barium monosilicide (Cmcm), at 1 GPa
functional: DFT-PBEsol
DOS within ~0.2 eV of E_F: 0.329 states/eV per atom

Ni5Lu (P6/mmm), uniaxial strain ε = +2% along [1-100]
functional: DFT-PBE
mean atomic volume: 13 Å^3/atom
expt.: unstrained Ni5Lu (P6/mmm): volume 13.39 Å³/atom (diffraction)

ZrHf2S6 (P-3m1), ε_biax = -0.75% in the (0001) plane
functional: PBE+D3(BJ)
(0001) out-of-plane strain: 0.280 %

Ga2NSb (Pm)
functional: DFT (LDA)
DOS within ~0.4 eV of E_F: 0.241 states/eV per atom